formula & symmetry & method & remark & result & measured \\
\hline
SnAuSc & P6$_{3}$mc & DFT-r2SCAN & - & product of resistivity and electron mean free path along the least favourable axis 150 ×10⁻¹⁶ Ω m² & - \\
HgLaFrSe$_{3}$ & Cmcm & r2SCAN+rVV10 & - & V$_{zz}$(Fr) 9.31 ×10²¹ V/m²; electric field gradient asymmetry η at the francium nucleus 0.05; V$_{zz}$(La) 3.95 ×10²¹ V/m²; electric field gradient asymmetry η at the lanthanum nucleus 0.63; La quadrupolar coupling constant C$_{Q}$ (absolute value) 19.7 MHz; highest La NQR frequency 4.04 MHz & - \\
Mn2Fe & Cm & DFT-r2SCAN & - & number of electrons in occupied 3d states per Mn atom 5.7; E$_{F}$-referenced center of mass of the occupied Mn 3d partial DOS -2.97 eV; number of electrons in occupied 3d states per Fe atom 6.8; E$_{F}$-referenced center of mass of the occupied Fe 3d partial DOS -2.44 eV & - \\
In$_{3}$Ca & P6$_{3}$/mmc & DFT-r2SCAN & - & shortest In–In distance 3.22 Å; d$_{NN}$(Ca–In) 3.32 Å & - \\
Nb$_{4}$AmNaO$_{12}$ & I4/mmm & r2SCAN shifted to the HSE06 gap & - & long-wavelength refractive index 2.18; clamped-ion dielectric permittivity ε(∞) 4.75; index of refraction at 589 nm 2.27; Δn (long-wavelength limit) 0.021; Δn(589 nm) 0.006; lowest photon energy with direct absorption coefficient α$_{dir}$ ≥ 1 μm⁻¹ 2.53 eV & - \\
K2MoBr4Cl2 & C2/m & DFT-HSE06 & - & theoretical energy band gap 1.32 eV & - \\
Ti$_{10}$CSb$_{6}$ & P-31m & DFT-r2SCAN & - & color coordinate L* 75; colour parameter a* 0.00; CIE 1976 b* coordinate 3; C*$_{ab}$ 3 & - \\
IrNiFe$_{6}$ & P4/mmm & DFT-r2SCAN & - & electronic DOS at the Fermi energy 0.41 per eV per atom & - \\
NpLaCl$_{6}$ & P-6 & r2SCAN+rVV10 & - & absolute value of the spin moment μ$_{S}$ at the Np site (SOC included) 3.63 μ_B & - \\
AlAu$_{4}$Mg$_{2}$Y & R-3m & DFT-r2SCAN & - & color coordinate L* 85; colour parameter a* 2; CIE 1976 b* coordinate -1; C*$_{ab}$ 2 & - \\
YBC & C2/m & DFT-r2SCAN & - & spectral width of the indefinite-permittivity range 0.00 eV; mean imaginary part of the interband dielectric function from 800 to 2500 nm 12 & - \\
CsClO2 & Cmcm & DFT-r2SCAN & - & average Bader volume of Cs 36.6 Å³; average Bader volume of Cl 22.3 Å³; average Bader volume of O 16.8 Å³ & - \\
Ag$_{3}$PtY$_{4}$ & Pmm2 & DFT-r2SCAN & - & product of resistivity and electron mean free path along the least favourable axis 29.3 ×10⁻¹⁶ Ω m² & - \\
RhCo$_{2}$Se$_{6}$ & C2/m & DFT-r2SCAN & - & average Bader charge of Co 0.52 e; average Bader charge of Rh 0.29 e; average Bader charge of Se -0.22 e & - \\
SrBaH$_{3}$Br & P3m1 & DFT-r2SCAN & - & enthalpy of formation -1.14 eV per atom & - \\
Sb5O7I & P21/c & r2SCAN+rVV10 & - & cell volume per atom 19.0 Å³ per atom & volume 19.20 Å³/atom (diffraction) \\
RhLiGeO$_{4}$ & Imma & DFT-r2SCAN & - & r²SCAN bandgap excluding SOC 2.11 eV & - \\
SnRhLa$_{4}$ & P2$_{1}$/m & DFT-r2SCAN & - & average Bader volume of La 29.1 Å³; average Bader volume of Rh 32.1 Å³; average Bader volume of Sn 45.8 Å³ & - \\
RuPO$_{4}$ & Cmcm & DFT-r2SCAN & - & average Bader volume of Ru 12.0 Å³; average Bader volume of P 2.9 Å³; average Bader volume of O 12.7 Å³ & - \\
InZn$_{2}$Ba$_{3}$ & P4/mmm & DFT-r2SCAN & - & elastic shear modulus 15.5 GPa; modulus of elasticity 38.1 GPa; lateral contraction ratio ν 0.23; ρ 5.12 g/cc; K 23.3 GPa; elastic anisotropy index Aᵁ 0.38 & - \\
Pu$_{3}$AgK$_{2}$O$_{12}$ & C2/m & DFT-r2SCAN & - & absolute value of the spin moment μ$_{S}$ at the Pu site (SOC included) 0.95 μ_B & - \\
Ba3P2 & Ia-3 & r2SCAN+rVV10 & - & energy above hull (E$_{hull}$) 65 meV atom⁻¹; cohesive energy 3.95 eV per atom; ρ 3.75 g/cc & - \\
RuSnSr$_{2}$O$_{6}$ & Fm-3m & DFT-HSE06 & - & theoretical energy band gap 1.40 eV & - \\
PtDyF$_{7}$ & P2$_{1}$/c & r2SCAN shifted to the HSE06 gap & 4f levels left out & lowest photon energy with direct absorption coefficient α$_{dir}$ ≥ 1 μm⁻¹ 4.82 eV; theoretical energy difference ΔE (absorption onset minus band gap) 0.19 eV; lowest photon energy with direct absorption coefficient α$_{dir}$ ≥ 10 μm⁻¹ 7.03 eV; optical absorption coefficient for vertical transitions at a wavelength of 589 nm 0.00 per μm; ideal solar cell efficiency for a 0.5 μm thick absorber with direct absorption only 0.0 % & - \\
CuCs$_{5}$PoO$_{2}$ & P4/mmm & r2SCAN+rVV10 & - & conduction-band effective mass 0.57 m₀ & - \\
KFr$_{2}$I$_{3}$ & P-3m1 & r2SCAN+rVV10 & - & conduction-band effective mass 0.34 m₀ & - \\
Mn$_{2}$NiO$_{6}$ & C2/m & r2SCAN+U+rVV10 & - & energy above hull (E$_{hull}$) 146 meV atom⁻¹; ρ 4.79 g/cc & - \\
barium monoxide & P6$_{3}$/mmc & DFT-r2SCAN & - & bulk modulus 75 GPa & BaO (Fm-3m): bulk modulus 72 GPa (adiabatic) \\
Na3Al(HPO4)(PO4)(OH) & C2/m & DFT-r2SCAN & - & second-order elastic constant C$_{44}$ 35.8 GPa; second-order elastic constant C$_{55}$ 42.5 GPa; second-order elastic constant C$_{66}$ 30.9 GPa; second-order elastic constant C$_{15}$ 6.6 GPa; second-order elastic constant C$_{25}$ 3.1 GPa; second-order elastic constant C$_{35}$ 1.6 GPa & - \\
IrZrLiGe & F-43m & DFT-HSE06 & - & theoretical energy band gap 2.27 eV & - \\
Pt$_{2}$CoSc$_{8}$ & C2/m & DFT-r2SCAN & - & average Bader charge of Sc 1.31 e; average Bader charge of Co -3.51 e; average Bader charge of Pt -3.50 e & - \\
MgPd2Ga & Cmcm & DFT-r2SCAN & - & average Bader charge of Mg 1.61 e; average Bader charge of Pd -1.00 e; average Bader charge of Ga 0.39 e & - \\